We ran DFT (r2SCAN) on selenium at the chlorine position (SeCl) in La2CN3Cl (Cmmm) (1 out of 4) and found that its unit-cell parameter a is 9.548 Å, its cell length b is 13.51 Å, its c lattice constant is 3.970 Å, its average distance from the dopant site to its 22 nearest neighbors is 3.618 Å and its change in cell volume per atom is 0.189 %. When a NiCu4(101) slab (I4/mmm) (slab thickness = 9.9 Å) is calculated with hybrid DFT (HSE06), the density of states N(E) averaged over approximately E_F ± 0.2 eV is 0.318 states/eV per atom. When a Mg5Ni(110) slab (P4/mmm) (slab thickness = 8.8 Å) is calculated with DFT (r2SCAN), the work function Φ is 3.76 eV. When Au4Cu3 (I4/mmm) is calculated with EAM (force field) (remark: doubtful: it relaxed to a cell whose proportions differ from the given one's by over 8%), the incompressibility is 189 GPa. When lead at the silver position (PbAg) in AgMnSnSe4 (Imma) (1 out of 4) is calculated with DFT (r2SCAN), the density of states N(E) averaged over approximately E_F ± 0.4 eV is 0.273 states/eV per atom, the spin polarization near E_F is 55.39 %, the net spin magnetic moment per cell is 16.86 Bohr magnetons and the largest single-site spin moment (m_max) is 4.213 Bohr magnetons. When gallium at the indium position (GaIn) (6-fold site) in orthorhombic Ba2In2O5 (1 out of 8) is calculated with DD-PBE0, the computed largest energy gap near the Fermi level is 2.812 eV and the computed HOMO-LUMO energy gap ΔE_HL is 2.812 eV. Experimentally, Ba2In2O5 (Ima2) has an optical gap of 2.94 eV (at an unstated temperature, by diffuse reflectance spectroscopy, on a polycrystal). We ran DFT-PBEsol on a neutral Si-on-Pt antisite (4-fold site) in Y2MnPt3Si4 (P-4m2) (30-atom cell, from the pure elements) and found that its formation enthalpy is 1.93 eV. We ran DFT (r2SCAN) on lithium at the magnesium position (LiMg) in SrMg2Rh (Cmcm) (1 out of 16) and found that its ΔE_sub is 0.40 eV.